CHGNet 0.3.0 (machine-learned potential) run on MnFeGe (space group #194), -1% (0001) biaxial strain finished: ΔE vs. the undeformed cell = 2.223 meV/atom, average in-plane stress (tensile positive) = -2.946 GPa
PET-OMAD-S (machine-learned potential) run on Nb6AlBi (space group #200) finished: ΔEf = -0.1 eV/atom
vdW-DF-cx run on ZnSnO2 (space group #99) finished: me* = 0.50 mₑ
HSE06@PBE run on rorisite (CaFCl) (space group P4/nmm) finished: theoretical direct band gap = 7.404 eV
PBEsol run on ordered Na0.5Li0.5H (space group #123), -1% (001) biaxial strain finished: a-axis length = 3.125 angstrom, lattice constant c = 4.467 angstrom, density ρ = 1.216 g/cm3, average nearest-neighbour interatomic distance = 2.210 angstrom, shortest bond length from H to its first coordination sphere = 2.210 angstrom, longest H–X distance (X = first-shell neighbor) = 2.233 angstrom
r2SCAN run on Ge2HfZrO6 (space group #107), at a pressure of 6 GPa finished: me* = 0.45 mₑ
PBEsol run on ScInC3N6 (space group #161) finished: ΔEf = -0.4 eV/atom
HSE06@PBE run on ordered AlSb0.5As0.5 (space group #160), -2.4% biaxial strain in (0001), no Poisson relaxation finished: theoretical energy gap = 1.1 eV
HSE06 run on PtS2, sheet, on the lattice of PtSe2 finished: ionization potential = 6.8 eV
HSE06 run on zirconium nitride bromide, two-dimensional (2D) nanosheet, biaxial in-plane strain ε = -1% finished: electron affinity = 4.2 eV
PBEsol run on PdFe3 (space group Fm-3m) finished: density of electronic states g(E) within roughly 0.2 eV on either side of the Fermi level = 0.932 states/eV per atom, mean Fermi velocity ⟨vF⟩ = 2.570 10⁵ m/s, maximum local spin moment = 2.892 μB, VRH shear modulus G = 61.22 GPa, Hill-averaged Young's modulus = 166.4 GPa, single-crystal elastic constant C11 = 234.5 GPa
PET-OMat-S (machine-learned potential) run on InGaPAs (space group #160), +0.5% (0001) biaxial strain finished: volume = 25 Å³/atom
HSE06@PBE run on silicon monophosphide, two-dimensional (2D) nanosheet, biaxial in-plane strain ε = +2% finished: ionization potential = 6.1 eV
PBE run on Na2H2BiI (space group #6) finished: theoretical energy gap = 0.4 eV
PBE run on YCoSn4 (space group #65) finished: net magnetic moment μ = 0.0 μ_B/atom
GW (G0W0 from PBE) run on zirconium orthogermanate (space group #4) finished: theoretical energy gap = 5.0 eV
PBE run on CoFe (space group #65), at a pressure of 2 GPa finished: density of electronic states g(E) within roughly 0.2 eV on either side of the Fermi level = 0.757 states/eV per atom, mean Fermi velocity ⟨vF⟩ = 4.092 10⁵ m/s, spin polarization near the Fermi level = -59.73 %, maximum local spin moment = 2.658 μB; vs measured: Fe0.5Co0.5 (alloy) at ambient pressure: ordered moment 2.9 μB (for Fe, neutron diffraction)
rev-vdW-DF2 run on germanium(II) fluoride (space group #62), ε_[010] = +1.5%, uniaxial finished: ΔE vs. the undeformed cell = 0.253 meV/atom, σ_uniaxial (tensile > 0) = 0.660 GPa
CHGNet 0.3.0 (machine-learned potential) run on ordered Ga0.25Al0.75N (space group #215), shear strain of +1.8% between the [001] and [110] directions finished: ΔE vs. the undeformed cell = 1.248 meV/atom, shear stress = 1.986 GPa
PBEsol run on rosiaite-type calcium metaantimonate, ε_[1-100] = +2.25%, uniaxial finished: volume = 14 Å³/atom; vs measured: unstrained CaSb2O6 (P-31m): volume 13.27 Å³/atom (294 K, diffraction)
PBE+D3(BJ) run on ordered Mo0.5W0.5S2 (space group #12), +0.5% (100) biaxial strain finished: volume = 17 Å³/atom
MACE-MPA-0 (machine-learned potential) run on Ba2PdO3 (space group #71) finished: volume = 18 Å³/atom; vs measured: volume 17.39 Å³/atom (diffraction)
MACE-MPA-0 (machine-learned potential) run on Ni3AlBi (space group P-6m2) finished: ΔEf = 0.0 eV/atom
r2SCAN run on Li2Cr3TeO8 (space group #186) finished: net magnetic moment μ = 0.6 μ_B/atom